Simulation summary

LuSc2TaO7 (C2221, No. 20)
functional: r²SCAN
effective mass of electrons: 1.21 m₀

SrCd2P2, slab model of the (0001) surface, ~15 Å thick, indexed on the ordered crystal's axes, outermost Cd replaced by Zn
functional: HSE06@PBE
computed Eg^dir: 1.157 eV

CsKSn4Cl10 (I422)
functional: r²SCAN
remark: doubtful
effective mass of electrons: 0.51 m₀

Na4RuIrO6 (C2, No. 5)
functional: MACE-MPA-0 (machine-learned potential)
S-wave velocity of the polycrystalline material: 2.826 km/s
Debye temperature from elastic constants: 411.7 K

Rb2Sc2Bi2S (I4/mmm, No. 139), Sn replacing Bi, 1-in-10 replacement
functional: SevenNet-l3i5 (machine-learned potential)
substitutional energy: 0.61 eV

Hf2ZrMoC4 (C2/m, No. 12)
functional: PET-OMat-S (machine-learned potential)
enthalpy of formation: -0.73 eV per atom

Li2VMoO4 (P-1, No. 2)
functional: GGA-PBEsol
atomic volume: 8.5 Å³/atom

Si3CGe2 (P3m1, No. 156), neutral interstitial Cu, 36-site supercell, all Δμ = 0 relative to the elemental phases
functional: r²SCAN
remark: doubtful: it includes the strain energy of another functional's geometry
defect formation energy: -0.57 eV

MoSeTe (P63mc, No. 186), two-dimensional (2D) nanosheet, 2L
functional: optB88-vdW
remark: doubtful
electron affinity (EA): 3.68 eV

LuTlSe2 (R-3m, No. 166), P replacing Se, doped with 7.14% phosphorus
functional: r²SCAN
cell length a: 4.083 angstrom
cell length c: 22.96 angstrom
avg. dopant–NN distance (3 neighbors): 2.755 angstrom
relative change in volume per atom: -1.356 %

(010)-oriented HfVO4 surface (Cmmm, No. 65), 6.7 Å slab
functional: GGA-PBE
remark: doubtful
surface energy σ: 0.44 J/m^2

BiVC2 (P63mc)
functional: PBE+D3(BJ)
enthalpy of formation: 0.93 eV per atom

MgCu2ZrC2 (P4/mmm), neutral C vacancy, 24-atom cell, from the pure elements
functional: revTPSS
remark: doubtful: it includes the strain energy of another functional's geometry
defect formation energy: -0.16 eV

SnO (Pmn21, No. 31), two-dimensional (2D) nanosheet, 2L
functional: PBE+D3(BJ)
ionisation energy: 5.13 eV
lab value: SnO (P4/nmm): ionisation energy = 4.65 eV (film, p-type, measured in air, photoelectron spectroscopy in air)

alpha-quartz SiO2
functional: Tersoff (force field)
atomic volume: 13.7 Å³/atom
lab value: volume = 12.56 Å³/atom (diffraction)

inverse Heusler Mn2CoSi (F-43m, No. 216)
functional: DFT-LDA
remark: doubtful: the average over energy may be far from the value at the Fermi level itself, and can even change the other way
spin polarisation near the Fermi level: 59.84 %

NiCoAl (F-43m), (110) surface, 3.9 Å film
functional: DFT-LDA
workfunction: 4.51 eV

ThRhGa (P-62m, No. 189)
functional: GGA-PBEsol
electronic DOS in a window of about ±0.2 eV centered on the Fermi energy: 0.626 states/eV per atom

luzonite-type In0.25Ga0.75P
functional: GGA-PBEsol
atomic volume: 21.3 Å³/atom

2H beta-GaSe, neutral Ga vacancy, Se-rich environment, 32 atoms per supercell
functional: DFT-LDA
remark: doubtful: it includes the strain energy of another functional's geometry
defect formation energy: 1.43 eV

HfSSe (P3m1, No. 156), two-dimensional (2D) nanosheet, layer count 1
functional: PBE+D3(BJ)
cleavage energy: 0.41 J/m^2

PbSe (Cmcm, No. 63), two-dimensional (2D) nanosheet, 4L
functional: rev-vdW-DF2
average distance from each atom to its closest neighbor: 2.834 angstrom
vertical distance between the top and bottom atoms: 20.90 angstrom
mean layer spacing: 6.019 angstrom

(110)-oriented ordered Sn0.5Si0.5O2 surface (C2221, No. 20), 10.5 Å slab
functional: GGA-PBE
average distance from each atom to its closest neighbor: 1.709 angstrom
slab thickness between the outermost nuclei: 8.002 angstrom
minimum nearest-neighbour distance: 1.618 angstrom

WMoSSe3 (Cm, No. 8), neutral interstitial Se, 24-site supercell, all Δμ = 0 relative to the elemental phases
functional: GGA-PBE
remark: doubtful: it includes the strain energy of another functional's geometry
defect formation energy: 4.16 eV

InGaPSb (Pm, No. 6)
functional: GGA-PBEsol
cell length a: 6.018 angstrom
b-axis length: 4.205 angstrom
cell length c: 8.477 angstrom

Ag2CuAl2, (001) film, about 9 Å thick ({110} on the underlying tetragonal axes), with Ni for the outermost Ag
functional: GGA-PBEsol
electronic DOS in a window of about ±0.2 eV centered on the Fermi energy: 0.360 states/eV per atom

cubic diamond (C), (111) face, 4.1-Å-thick slab passivated with hydrogen
functional: r²SCAN
electron affinity (EA): 0.65 eV

InAl4P3As2 (Cm), (010) surface, 4.0 Å film
functional: GGA-PBE
computed band gap: 2.04 eV

Y3AlO6 (Cmc21)
functional: GGA-PBEsol
enthalpy of formation: -3.56 eV per atom

TiPtS3Te, two-dimensional (2D) nanosheet
functional: GGA-PBEsol
remark: doubtful
workfunction: 4.44 eV

Th3Au4 (R-3, No. 148), neutral interstitial Au, Au-rich environment, 28 atoms per supercell
functional: r²SCAN
defect formation energy: 0.92 eV

HfO2 (P42/nmc), neutral Hf vacancy, 48-atom cell
functional: GGA-PBEsol
average outward relaxation of the first-neighbor shell around the defect: 0.097 angstrom
largest displacement of a host atom: 0.195 angstrom